Calculated properties

With PBEsol, we obtain for FeCoB2 (Pmn21) (-1.5% biaxial strain in the (010) plane) a net magnetic moment μ of 0.28 μB/atom.
Calculations on MoHfO₅ (Pm, no. 6) (biaxially strained by +3% in the (001) plane, cell otherwise fixed) with PET-OMat-S+D3(BJ) (machine-learned potential) yield a strain energy of 23.29 meV/atom and a direction-averaged in-plane stress σip (positive for tension) of 8.460 GPa.
With TPSS, we obtain for rutile-type CrO₂ a net magnetic moment μ of 0.67 μB/atom. Measurements on it find a saturation moment per atom of 0.677 μB (0 K).
With r²SCAN0, we obtain for Al3PAsSb (P3m1) a calculated electronic band gap of 1.98 eV.
With r2SCAN, we obtain for GaInAl₂S₆ (P6̄m2, no. 187) a harmonic mean of the directional hole effective masses of 0.242 m_e.
With PBE0@PBE, we obtain for a sheet of GaSe (+0.75% biaxial strain in its plane) an IP of 6.57 eV.
With PBE, we obtain for LuCaBaAsO₆ (P4/nmm, no. 129) an average volume per atom of 13.1 Å^3/atom.
Calculations on GaAlO3 (R-3) (-1.2% uniaxial strain along [0001]) with HSE06@PBE yield a calculated electronic band gap of 5.53 eV. Experimentally, GaAlO3 (alloy, R-3c) has a band gap of 6.45 eV (film, XPS energy-loss onset).
With PBE, we obtain for WCoSr₂S₆ (Fm3̄m, no. 225) a net magnetic moment μ of 0.13 μB/atom.
Calculations on a two-dimensional crystal of BiOI (uniaxial strain εxx = +3%, x ∥ shortest lattice vector) with LDA yield an IP of 6.36 eV.
Calculations on Co₃PtGeSi₃ (Pm, no. 6) with MACE-MPA-0 (machine-learned potential) yield an average volume per atom of 13.0 Å^3/atom.
Calculations on CaCu5-type Co₅Gd ([0001] axis strained uniaxially by -1.5%) with LAK yield a calculated electronic band gap of 0.00 eV.
Calculations on Sn2SSe3 (P-3m1) (P-3m1 order with 12% unlike pairs) with PET-MAD-S 1.6+D3(BJ) (machine-learned potential) yield an energy difference ΔE with respect to the P3m1 ordered configuration of 0.735 meV/atom.
With PBEsol, we obtain for ordered Ge₀.₅Si₀.₅O₂ (P2₁, no. 4) an effective mass of electrons of 0.55 m_e.
Calculations on VMnN₂Br₂ (P6̄m2, no. 187) with r2SCAN yield a net magnetic moment μ of 0.97 μB/atom.
With PBEsol, we obtain for ordered Hf₀.₅Ti₀.₅Ge (Amm2, no. 38) a cell length a of 7.459 Å, a lattice parameter b of 3.800 Å, a unit cell dimension c of 4.774 Å, a density of 9.121 g/cm^3, a mean nearest-neighbour (NN) spacing of 2.635 Å and a minimum distance from Ti to its nearest neighbors of 2.602 Å.
With PBE, we obtain for silver subfluoride (Ag₂F) (P3̄m1, no. 164) a DOS at EF of 0.127 states/eV per atom, a G_VRH of 17.30 GPa, an aggregate Young's modulus Y (VRH) of 48.41 GPa, a C11 of 92.68 GPa, a C12 of 56.96 GPa and a C13 of 70.31 GPa.
Calculations on tetragonal PbTiO3 (P4mm) (+2% biaxial strain in the (001) plane, other dimensions held) with GW (G0W0 from PBE) yield a calculated electronic band gap of 3.48 eV.
With r2SCAN, we obtain for MgSiSb2 (R-3m) a calculated electronic band gap of 0.00 eV.
With GFN1-xTB (tight binding), we obtain for Al2AsP (P3m1) (-1.5% biaxial strain in the (10-10) plane) a lowest ω_opt(Γ) (< 0 if imaginary) of 61.57 1/cm.
With GW (G0W0 from PBE), we obtain for B1 MgSe ([110] axis strained uniaxially by +0.75%) a calculated direct band gap of 3.549 eV. When unstrained MgSe (zinc blende, F-43m) is measured, the band gap is 4.05 eV (300 K).
Calculations on SiC (P-6m2) with MACE-MPA-0 (machine-learned potential) yield a C44 of 80.58 GPa.
Calculations on rock-salt GeSe (Fm-3m) with PBE yield an average volume per atom of 22.9 Å^3/atom. Measurements on GeSe (Pnma) find a volume of 22.91 Å³/atom (diffraction).
Calculations on NbYO₄ (Cmmm, no. 65) with PBEsol yield a calculated direct band gap of 2.468 eV. Experiment gives NbYO4 (monoclinic fergusonite, C2/c) a band gap of 4.55 eV (powder, UV-vis diffuse reflectance).